{"compound": "CdSnSe2", "space_group": "No. 123", "method": "r2SCAN meta-GGA", "remark": "doubtful", "average electron speed at the Fermi level [10⁵ m/s]": 7.397}
{"compound": "TiRhAl", "space_group": "No. 194", "method": "GGA-PBEsol", "elastic stiffness c33 [GPa]": 288.5, "elastic stiffness c44 [GPa]": 28.01, "Voigt-Reuss-Hill Poisson ratio ν_VRH": 0.358, "longitudinal sound speed in the polycrystalline material [km/s]": 6.000, "transverse acoustic velocity vT in polycrystalline form [km/s]": 2.823, "Debye temperature derived from elastic moduli [K]": 388.7}
{"compound": "RbLiS", "space_group": "No. 187", "method": "GGA-PBEsol", "cell volume per atom [Å3/atom]": 24.3, "expt.": "RbLiS (P4/nmm): volume = 23.67 Å³/atom (diffraction)"}
{"compound": "W2Al2S5O3", "space_group": "Imm2", "method": "AM05", "cell volume per atom [Å3/atom]": 15.0}
{"compound": "K2LiAs", "space_group": "No. 160", "system": "in the unit cell of K2LiP", "method": "HSEsol", "calculated minimum direct band gap [eV]": 0.753}
{"compound": "ordered Mg0.25Hg0.25Zn0.5Se", "space_group": "No. 121", "method": "GGA-PBEsol", "E_f [eV/atom]": -0.67}
{"compound": "HP3-SiS2", "system": "+0.8% biaxial strain parallel to (001)", "method": "PET-OMat-S (machine-learned potential)", "elastic strain energy [meV/atom]": 0.196, "average in-plane normal stress (+ tensile, − compressive) [GPa]": 0.169}
{"compound": "LuScTe2BrCl", "space_group": "No. 25", "system": "-3% biaxial strain parallel to (001)", "method": "DFT-LDA", "cell volume per atom [Å3/atom]": 27.6}